| formula | space group | system | functional | remark | result | expt. |
|---|---|---|---|---|---|---|
| orthorhombic NiCeC2 | No. 38 | - | r2SCAN | - | Young's modulus 213 GPa | - |
| tetragonal Al2BeSiN4 | No. 82 | - | r2SCAN+rVV10 | - | net magnetic moment μ 0.00 μ_B/atom | - |
| rhombohedral Ti8O13 | No. 148 | - | GW (G0W0 from r2SCAN) | - | computed electronic band gap 0.50 eV | - |
| Tm2In3 | P4/m | - | r2SCAN | 4f moments left out | net magnetic moment μ 0.00 μ_B/atom | - |
| wurtzite zinc telluride | - | - | r2SCAN+rVV10 | - | V/N 28.1 A^3/atom | volume 27.59 Å³/atom (diffraction) |
| rhombohedral GaZnPS | No. 160 | - | r2SCAN+rVV10 | - | mass density 4.16 g cm⁻³; E_coh per atom 3.56 eV per atom | - |
| Ruddlesden-Popper strontium orthotitanate | No. 139 | - | r2SCAN+rVV10 | - | V/N 13.5 A^3/atom | volume 13.58 Å³/atom (diffraction) |
| hexagonal SnHgSr | No. 186 | - | HSE06 with spin-orbit coupling | - | decrease in the HSE06 bandgap on including SOC 0.00 eV | - |
| Heusler InMnNi2 | - | - | r2SCAN | - | mass density 8.71 g cm⁻³; ΔE vs. competing phases 49 meV/atom; E_coh per atom 3.94 eV per atom; N(EF) 0.83 per eV per atom | - |
| orthorhombic CsAsTeO6 | No. 74 | - | HSE06 | - | computed minimum direct band gap 2.26 eV | - |
| monoclinic Ga3Pt8Nd3(112) slab | No. 12 | - | r2SCAN | - | E_vac − EF 4.13 eV | - |
| rhombohedral Al3Fe8 | No. 166 | - | r2SCAN | - | r2SCAN saturation magnetization μ_0M_s 1.71 T; self-consistent anisotropy field Ba at the r2SCAN level 1.0 T; theoretical limit of the maximum energy product (self-consistent r2SCAN) 579 kJ/m³; magnetic hardness parameter κ (self-consistent r2SCAN) 0.53 | - |
| Ca2AuSi2 | C2/m | (20-1) surface | r2SCAN | - | γ_surf 0.79 J/m² | - |
| tetragonal Co2MgSc3 | No. 123 | double counting: fixed, kelvin: 600 | r2SCAN+DMFT at 600 K with a fixed double counting, paramagnetic | - | DMFT spectral gap in the paramagnetic state 0.0 eV | - |
| tetragonal NiCoSi4 | No. 123 | - | r2SCAN | - | compression modulus 189 GPa | - |
| orthorhombic copper(II) hypophosphite (Cu(H2PO2)2) | No. 61 | - | r2SCAN+rVV10 | - | V/N 10.3 A^3/atom | volume 10.69 Å³/atom (100 K, diffraction) |